Calculated properties

- B2NP (R3m, rhombohedral), uniaxial strain ε = +2.4% along [0001]: PBE0 (remark: doubtful: the step to a band edge, which was taken from another method's bands, may not hold here) calculated smallest direct gap 2.738 eV
- ZrGeSi2O8 (P2/m, monoclinic), (100) in-plane biaxial strain of -1%: LDA calculated smallest direct gap 1.173 eV
- anatase-type SnO2 (I41/amd): GW (G0W0@PBE) calculated smallest direct gap 3.529 eV [measured: SnO2 (P42/mnm): band gap 3.3 eV (powder, diffuse-reflectance absorption edge)]
- brucite MgH2O2 (P-3m1): PBE+D3(BJ) calculated smallest direct gap 4.526 eV
- beta-Si3N4, P63/m starting geometry: B3LYP calculated smallest direct gap 6.508 eV [measured: Si3N4 (Fd-3m): band gap 5.05 eV]
- TiRuO3 (R3c): BLYP calculated smallest direct gap 0.420 eV
- HfTi3O8 (Immm), +0.75% biaxial strain in the (001) plane: HSE06 calculated smallest direct gap 3.683 eV
- CdSnGe2O4 (Cm, monoclinic): rev-vdW-DF2 calculated smallest direct gap 1.151 eV
- Cs3Sb (P63/mmc, hexagonal): PBE+D3(BJ) (remark: doubtful: the gap is so narrow that the bands may be crossed or inverted) calculated smallest direct gap 0.300 eV [measured: Cs3Sb (alloy, Fd-3m): band gap 1.6 eV (300 K)]
- Sr2PbSnO6 (C2/m, monoclinic): rev-vdW-DF2 calculated smallest direct gap 0.912 eV
- MgGeN2 (P3m1, trigonal): LDA calculated smallest direct gap 0.236 eV [measured: MgGeN2 (Pna21): band gap 4.28 eV (film, optical transmittance)]
- MgCdSn2O6 (R3, rhombohedral), under 3 GPa: HSE06@PBE calculated smallest direct gap 3.321 eV
- thortveitite-type In2Si2O7, uniaxial strain ε = +2.4% along [100]: HSE06@PBE calculated smallest direct gap 4.662 eV
- InGa2ScN4 (P3m1, trigonal): GW (G0W0@PBE) calculated smallest direct gap 1.973 eV
- SiO2 (P6222, hexagonal): HSE06@PBE calculated smallest direct gap 7.573 eV [measured: SiO2 (P42/mnm): optical gap 8.75 eV (single crystal, 290 K, optical absorption threshold)]
- Na3ClI2 (P-3m1, trigonal), (0001) in-plane biaxial strain of -1.5%: HSE06@PBE calculated smallest direct gap 4.124 eV
- BaCa2PAs (P4mm, tetragonal): PBE+D3 calculated smallest direct gap 1.844 eV
- perovskite KZnF3, uniaxial strain ε = +1% along [001]: HSE06@PBE calculated smallest direct gap 7.780 eV
- LiZnSb (P63mc), -1.2% uniaxial strain along [010]: AM05+U calculated smallest direct gap 0.687 eV
- AlAs (P63mc), on the lattice of AlP: GW (G0W0@PBE) calculated smallest direct gap 3.014 eV [measured: unstrained AlAs (F-43m): smallest direct gap 3.1 eV (0 K, at zone centre)]
- CeSnO4 (C2/c, monoclinic): HSE03 calculated smallest direct gap 3.332 eV
- MgZn3S4 (P3m1, trigonal), (0001) in-plane biaxial strain of +3%: HSEsol calculated smallest direct gap 3.246 eV [measured: Zn0.75Mg0.25S (alloy, P63mc): band gap 3.95 eV (film, 300 K, optical transmission)]
- SnGeS2 (R-3m, rhombohedral), using the SnGeSe2 cell parameters: PBE (remark: doubtful: the gap is so narrow that the bands may be crossed or inverted) calculated smallest direct gap 0.075 eV
- SnSi2O6 (C2, monoclinic), [001], [010] shear strain component = +1.8%: PBE0@PBE calculated smallest direct gap 6.210 eV
- NaAuF4 (I4/mcm): PBEsol calculated smallest direct gap 1.772 eV
- PbCdTe2 (R-3m, rhombohedral): HSE06 calculated smallest direct gap 1.361 eV
- MgZnS2 (R3m): PBE0@PBE calculated smallest direct gap 4.335 eV
- CaCdF4 (P4/mmm, tetragonal): GW (G0W0@PBE) calculated smallest direct gap 7.111 eV
- SbBN2 (C2/m, monoclinic): LDA (remark: doubtful: the gap is so narrow that the bands may be crossed or inverted) calculated smallest direct gap 0.801 eV
- 2H-CuGaO2 (P63/mmc), +1% biaxial strain in the (0001) plane: LDA calculated smallest direct gap 1.326 eV [measured: unstrained CuGaO2 (Pna21): band gap 1.47 eV (powder, diffuse reflectance absorption edge)]
- HfSiO4 (I41md, tetragonal): HSE06@PBE calculated smallest direct gap 5.362 eV
- CuAu-ordered Ga2AsP: HSE06 calculated smallest direct gap 1.812 eV [measured: GaP0.5As0.5 (alloy, F-43m): smallest direct gap 2.04 eV (polycrystal, 1e+17 carriers per cm³, 300 K, electroreflectance)]